First-principles data

Formula  Space group  System  Functional  Remark  Result  measured
LaYGeI₂  R3m  +1% biaxial strain in the (0001) plane  PBE+D3(BJ)  -  a 4.351 Å; lattice constant c 31.50 Å; mass density 5.345 g/cc; average distance from each atom to its closest neighbor 3.067 Å; shortest La–neighbor distance in the first coordination shell 3.019 Å; first-shell La bond distance (max.) 3.278 Å  -
ScTlS₂  P6₃/mmc  -  DFT (PBE)  -  total (electronic + ionic) dielectric constant 30  -
PbSi₂C₂Sn  P3m1  on the lattice of GeSi2C2Sn  DFT (PBEsol)  -  DOS within ~0.4 eV of E_F 0.301 states/eV per atom  -
L12 Ni₃Fe  Pm-3m  -0.5% uniaxial strain along [001]  DFT-LDA  -  spin polarization around the Fermi energy -62.06 %; maximum site-projected spin moment 2.705 Bohr magnetons; E_strained − E_unstrained 0.187 meV per atom; stress along the uniaxial loading direction (positive for tension) -0.991 GPa  unstrained Fe0.25Ni0.75 (Pm-3m): ordered moment = 3.1 μB (single crystal, for Fe, 300 K, atomically ordered, neutron scattering)
Zr₁₀NiSnAs₄  I422  -  DFT (PBE)  -  a 10.76 Å; lattice constant c 5.455 Å  -
CaAl₂Si₂  P-3m1  +3% biaxial strain in the (0001) plane, other dimensions held  DFT (PBEsol)  without LO-TO splitting  ω_max(Γ) 353 cm^-1  -
CoNiCu₂  P4mm  -  SevenNet-l3i5 (machine-learned potential)  -  formation energy per atom 0.0 eV atom⁻¹  -
TiMo  Cmmm  -  AM05  -  mean atomic volume 15 Å^3/atom  -
Ga₄Se₃S  P3m1  +1% biaxial strain in the (0001) plane  r2SCAN+D3(BJ)  -  calculated E_g (direct) 1.129 eV  -
Pd₂GeIn  C222  at 10 GPa  r2SCAN meta-GGA  -  first-shell Pd bond distance (max.) 2.909 Å; relative volume change -7.432 %  -
ZrTa₂W₂C₅  Imm2  -  TPSS  -  DOS within ~0.2 eV of E_F 0.410 states/eV per atom  -
InSn  P6₃/mmc  -  revPBE  doubtful: the k-mesh, or the interpolation on it, may be too coarse  DOS within ~0.2 eV of E_F 0.545 states/eV per atom; ⟨v_F⟩ 10.86 10⁵ m/s  -
GdAlO₃  C2/m  -  DFT (PBE)  -  maximum site-projected spin moment 6.770 Bohr magnetons  GdAlO3 (Pnma): ordered moment = 6.1 μB (for Gd, below 0.83 of the Néel temperature, neutron diffraction)
NaPd₃  I4/mmm  +3% biaxial strain in the (001) plane  DFT (PBEsol)  -  mean atomic volume 16 Å^3/atom  -
Mo₃TiN₄  R-3m  -  optB88-vdW  -  calculated band-gap energy 0.0 eV  -
ScAlO₃  R3c  at 2.5 GPa  DFT (PBEsol)  -  mean atomic volume 10 Å^3/atom  ScAlO3 (Pnma) at ambient pressure: volume = 9.30 Å³/atom (293 K, diffraction)